| Formula | Theory | Volume [Å³/atom] | experiment |
|---|---|---|---|
| zircon-type ErCrO4 | DFT-PBE | 13 | volume 12.89 Å³/atom (diffraction) |